DFT results

[r²SCAN+rVV10] antimony telluroiodide [C2/m]: calculated Kane energy at the minimum direct band gap = 1.19 eV, calculated offset of the absorption edge above Eg = 0.46 eV
[DFT (r2SCAN)] CuBe2AlB2 [P-4m2]: net spin moment = 0.00 μB per atom
[r²SCAN+rVV10] Re2TlCsO8 [R-3]: frequency of the lowest Γ-point optical mode = 3 cm⁻¹, highest phonon frequency at Γ with the non-analytical term correction = 992 cm⁻¹
[r²SCAN+rVV10] InLi4I5 [I4/m]: effective hole mass mh* along the direction of largest mass = 4.20 m_e, VB1–VB2 splitting at the VBM = 2.25 eV, minimum energy separation to the next conduction band for states near the CBM = 0.27 eV, smallest energy separation to the next band among states near the valence band maximum = 2.08 eV, limited DOS effective mass of electrons = 1.16 m_e
[r²SCAN+rVV10] KTl2BiCl6 [R-3] (remark: without LO-TO splitting): highest-frequency Γ mode without LO–TO splitting = 263 cm⁻¹
[DFT (r2SCAN)] AlY3S6 [R3]: net spin moment = 0.00 μB per atom
[DFT (r2SCAN)] yttrium monoselenide [R3m]: E_hull (compound itself excluded from the hull) = 10 meV/atom, density of states at the Fermi energy = 0.21 per eV per atom
[hybrid DFT (HSE06)] Cs2WO4 [Pnma]: calculated minimum vertical gap between the valence and conduction bands = 6.56 eV
[DFT (PBEsol)] TaTiScO6 [C2/m] (remark: without LO-TO splitting): highest-frequency Γ mode without LO–TO splitting = 825 cm⁻¹
[DFT (r2SCAN)] Co2LaB2N [I4/mmm]: ΔEf = -0.69 eV/atom
[r²SCAN+rVV10, from the Fermi surface] Nb2BS MAX phase: mean intraband plasma frequency = 5.07 eV
[DFT (r2SCAN)] Na2WO4 [Fddd] (remark: without LO-TO splitting): highest-frequency Γ mode without LO–TO splitting = 950 cm⁻¹ [experiment: Na2WO4 (cubic spinel, Fd-3m): highest zone-centre phonon = 925 cm⁻¹ (powder, 300 K, Raman spectroscopy)]
[hybrid DFT (HSE06)] strontium nitride fluoride [R-3m]: calculated minimum vertical gap between the valence and conduction bands = 2.77 eV
[DFT (r2SCAN)] WTaCsO6 [Ima2]: r2SCAN electronic dielectric constant = 4.55
[DFT (r2SCAN)] NiAs-type NiBi [P63/mmc]: net spin moment = 0.00 μB per atom
[r²SCAN, from the Fermi surface] Al20Ti36N21 [P3m1]: mean intraband plasma frequency = 3.11 eV
[hybrid DFT (HSE06)] ZnK2GeSe4 [I-4]: calculated bandgap energy = 2.66 eV
[PBEsol, quasi-harmonic to first order] SrB3C3 [Pm-3n]: average linear thermal expansion coefficient at room temperature (PBEsol) = 6.2 ppm/°C, average αL (PBEsol, 300–1000 K) = 8.9 ppm/°C, average Grüneisen parameter at room temperature (PBEsol) = 1.46, thermal pressure coefficient αK_T at room temperature (PBEsol) = 4.22 MPa/K
[DFT (r2SCAN)] LiNpO4 [R-3m]: ρ = 7.61 g/cm^3, E_coh per atom = 5.43 eV/atom
[DFT (r2SCAN)] Zr2HfEuN4 [R3m]: net spin moment = 0.00 μB per atom
[r²SCAN+rVV10] Ga2ICl7 [C2]: atomic volume = 29.6 Å³ per atom
[r²SCAN+rVV10] manganese tribromide [P-1]: ΔEf = -0.94 eV/atom
[DFT (r2SCAN)] indium gallium zinc oxide [R3m]: ε(0) = 10.6
[DFT (r2SCAN)] Cs3NbO4 [I-42m] (remark: without LO-TO splitting): highest-frequency Γ mode without LO–TO splitting = 806 cm⁻¹
[DD-r²SCANH with spin-orbit coupling] Cu2MgGeSe4 [Pc]: bandgap difference (lowest direct − fundamental, DD-r2SCANH) = 0.00 eV
[DFT (r2SCAN)] CuPd2H2 [I4/mmm]: atomic volume = 9.3 Å³ per atom
[r²SCAN+rVV10] Na2MgSnS4 [I-4]: atomic volume = 24.8 Å³ per atom
[DFT (r2SCAN)] HfMg2Li2TeSe4 [C2/m]: net spin moment = 0.00 μB per atom
[r²SCAN+rVV10] ordoñezite (zinc antimonate): net spin moment = 0.00 μB per atom
[DFT (r2SCAN)] AgPd2H2 [I4/mmm]: electron–phonon coupling constant times mean square phonon energy in r2SCAN = 1167 meV², ω_log (r2SCAN) = 30.0 meV
[PBEsol, for the best-conducting or the mean polarisation] In2CuPd3 [P-3m1], wavelength: 633, thickness: 10 (remark: above a zero of ε1 at 2.87 eV that is too damped to count): lowest plasmon energy for the most conductive or the average polarisation = 11.44 eV
[HSE06, of the electrons alone, at long wavelengths] Y2O4 [C2/m]: n_max − n_min = 0.065, index of refraction = 1.880